Simulation summary

Co5Ge3(10-11) surface (space group P6_3/mcm), 3.7 Å film by r2SCAN => calculated VBM–CBM gap 0.0 eV
Co4CuSe8(001) surface (space group F-43m), 9.8 Å film by r2SCAN => calculated VBM–CBM gap 0.0 eV
MgTe(100) surface (space group P4_2/mnm), 3.9 Å film by r2SCAN => calculated VBM–CBM gap 3.4 eV [observed: bulk MgTe (phase not stated): band gap 3.49 eV]
TiO2-II (space group Pbcn) by evGW0@r2SCAN => calculated VBM–CBM gap 4.4 eV [observed: TiO2 (Pbcn): band gap 3.18 eV (powder, nanostructure, valence-loss EELS and UV-VIS diffuse reflectance)]